Computed values

At the LDA level, beta-MgCl2 in P-3m1 shows a shear modulus (Hill average) of 15.34 GPa, a Young's modulus (Hill average) of 38.79 GPa, an elastic constant C11 of 77.37 GPa, an elastic constant C12 of 20.14 GPa and an elastic constant C13 of 11.41 GPa. According to MACE-MPA-0 (machine-learned potential), L12 LaPb3 in Pm-3m has a lowest optical phonon at the zone centre (negative if imaginary) of 46.30 cm⁻¹. At the PBE+D3(BJ) level, Ga4SeS3 in P3m1 shows a hole mass (harmonic mean over directions) of 0.349 m_e. At the r²SCAN level, willemite-II Si3N4 (pressurized to 15 GPa) (remark: doubtful) shows a hole mass (harmonic mean over directions) of 1.304 m_e. At the rSCAN level, HfSn2SiO8 in Pmmm ((001) in-plane biaxial strain of +2%) shows a hole mass (harmonic mean over directions) of 2.035 m_e. At the PBE level, Li3AgB4C4 in P2/m shows a hole mass (harmonic mean over directions) of 0.344 m_e. According to PBE, ZrTaNb2N4 in P3m1 (+2.4% biaxial strain in the (0001) plane) has a theoretical band gap of 0.00 eV. According to r²SCAN, TiNbCu6 in Pmm2 has a density of states within about 0.2 eV of the Fermi level of 0.480 states/eV per atom. At the PBE level, HgO2 in Pa-3 shows a volume of 14.7 Å³/atom. Measurements on HgO2 (Pbca) find a volume of 14.62 Å³/atom (diffraction). According to PBE, Cu2BrI in Pmc21 has a bulk modulus of 40 GPa. At the vdW-DF-C09 level, Li6NbAsO8 in P2 shows an electron effective mass of 1.31 m_e. At the GW (G₀W₀@LDA) level, rutile TiO2 in P42/mnm shows a theoretical smallest direct gap of 3.202 eV. When it is measured, the smallest direct gap is 3.2 eV (rutile). According to r²SCAN, Ga2Al3Sb5 in R3m has a hole mass (harmonic mean over directions) of 0.134 m_e. At the PBEsol level, beta-quartz SiO2 shows a theoretical band gap of 5.66 eV. Experimentally, SiO2 (phase not stated) has a band gap of 9.0 eV (indirect). At the PBE level, Sr2ZrTiO6 in P4/mmm (at 6 GPa) shows a lattice constant a of 5.660 Å, a lattice constant c of 4.037 Å, a density of 5.269 g/cm³, a mean distance to the nearest neighbour of 2.141 Å, a shortest distance from O to its first shell of neighbours of 1.938 Å and a longest distance from O to its first shell of neighbours of 2.064 Å. At the PBEsol level, Nb2TaGeO8 in Pmm2 (at 2 GPa) shows a longest distance from Nb to its first shell of neighbours of 2.340 Å and a change in volume of -1.443 %.